{"formula": "rhombohedral gadolinium oxyfluoride", "xc": "DFT (LDA)", "calculated band-gap energy [eV]": 3.2}
{"formula": "NbN (niobium mononitride)", "sg": "Fm3̄m", "xc": "DFT (r2SCAN)", "calculated density [g/cm3]": 8.273, "nearest-neighbor distance averaged over all atoms [Å]": 2.206, "unit cell dimension a [Å]": 4.411, "d_min(Nb–any atom) [Å]": 2.206, "measured": "density = 8.4 g/cm³ (fcc, 298 K), a = 4.41 Å (NaCl type (B1))"}
{"formula": "Gd₂Fe₇P₄", "sg": "Pmn2₁", "xc": "PBE+U", "largest local magnetic moment (spin contribution) [μB]": 6.880}
{"formula": "rock salt lithium hydride", "case": "-2.4% isotropic strain within the (111) plane", "xc": "PBE+D2", "strain energy per atom [meV per atom]": 4.047, "average in-plane normal stress (+ tensile, − compressive) [GPa]": -3.979}
{"formula": "Fe₃Co₂Ni₇", "sg": "Amm2", "case": "+2% axial strain in the [001] direction", "xc": "DFT-PBEsol", "mean atomic volume [A^3/atom]": 11}
{"formula": "AlMoCo6", "sg": "P-6m2", "case": "+1.6% biaxial strain in the (11-20) plane", "xc": "revPBE", "D(E) averaged from about 0.2 eV below to about 0.2 eV above EF [states/eV per atom]": 1.142, "spin polarization around the Fermi energy [%]": -66.73, "largest local magnetic moment (spin contribution) [μB]": 1.125}
{"formula": "SnSiO4", "sg": "F-43m", "case": "on the lattice of TiSiO4", "xc": "DFT-PBEsol", "remark": "without LO-TO splitting", "highest Γ-point phonon frequency [cm⁻¹]": 1220}
{"formula": "HfZrTi₂Ge₄Si₄", "sg": "C222", "case": "-1.5% axial strain in the [010] direction", "xc": "DFT-PBEsol", "mean atomic volume [A^3/atom]": 16}
{"formula": "Na2NI", "sg": "P-6m2", "xc": "DFT-PBEsol", "E_f [eV atom⁻¹]": -0.6}
{"formula": "rhombohedral LaAlO3", "sg": "R-3c", "case": "+3% biaxial strain in the (11-20) plane, other dimensions held", "xc": "PET-OMat-S (machine-learned potential)", "strain energy per atom [meV per atom]": 25.16, "average in-plane normal stress (+ tensile, − compressive) [GPa]": 11.38}
{"formula": "Hf2SSe3", "case": "sheet", "xc": "DFT-PBEsol", "electron effective mass [mₑ]": 0.31}
{"formula": "Cd2SeSO8", "sg": "Amm2", "case": "+0.8% biaxial strain in the (001) plane", "xc": "DFT-PBE", "hole eff. mass (directional harmonic avg.) [mₑ]": 1.820, "strain energy per atom [meV per atom]": 0.484, "average in-plane normal stress (+ tensile, − compressive) [GPa]": 0.885}
{"formula": "SiO2", "sg": "I41/amd", "xc": "DFT-PBE", "calculated band-gap energy [eV]": 5.8, "measured": "SiO2 (phase not stated): band gap = 9.0 eV (indirect)"}
{"formula": "YScInN₃", "sg": "I4mm", "xc": "r2SCAN+rVV10", "remark": "doubtful", "electron effective mass [mₑ]": 0.33}
{"formula": "Zr2Ti2CoPt", "sg": "C2/m", "case": "-1% biaxial strain in the (100) plane", "xc": "PET-OMat-S (machine-learned potential)", "mean atomic volume [A^3/atom]": 17}
{"formula": "Tl₂Al", "sg": "I4/mmm", "xc": "DFT-PBE", "D(E) averaged from about 0.2 eV below to about 0.2 eV above EF [states/eV per atom]": 0.381}
{"formula": "Bi₂O₂Te (bismuth oxytelluride)", "sg": "I4/mmm", "xc": "DFT-PBEsol", "mean atomic volume [A^3/atom]": 20}
{"formula": "RbNiF₃ (rubidium nickel fluoride)", "sg": "Pm3̄m", "xc": "DFT (LDA)", "net magnetic moment μ [Bohr magnetons per atom]": 0.0, "measured": "RbNiF3 (6H, P63/mmc): saturation moment per atom = 0.152 μB"}
{"formula": "6H-silicon carbide", "sg": "P6₃mc", "xc": "DFT-PBEsol", "ΔE (vs. R3m phase) [meV per atom]": -0.81}
{"formula": "TaP (tantalum phosphide)", "sg": "P6₃mc", "xc": "DFT (r2SCAN)", "E_f [eV atom⁻¹]": -0.1}
{"formula": "Ca₂AuInO₄", "sg": "P4/mmm", "case": "keeping the Ca₂AuGaO₄ lattice", "xc": "RPBE", "calculated band-gap energy [eV]": 0.0}
{"formula": "CoCuAl₂", "sg": "P4/mmm", "xc": "DFT (LDA)", "D(E) averaged from about 0.2 eV below to about 0.2 eV above EF [states/eV per atom]": 0.519, "avg. Fermi velocity vF [10⁵ m/s]": 4.456, "spin polarization around the Fermi energy [%]": 2.40, "largest local magnetic moment (spin contribution) [μB]": 0.196}
{"formula": "YAlO₃ (yttrium orthoaluminate)", "sg": "R3̄c", "xc": "DFT (r2SCAN)", "mean atomic volume [A^3/atom]": 10, "measured": "YAlO3 (P63/mmc): volume = 12.34 Å³/atom (diffraction)"}
{"formula": "SnGeSiO6", "sg": "P2", "xc": "HSE06@PBE", "calculated band-gap energy [eV]": 4.8}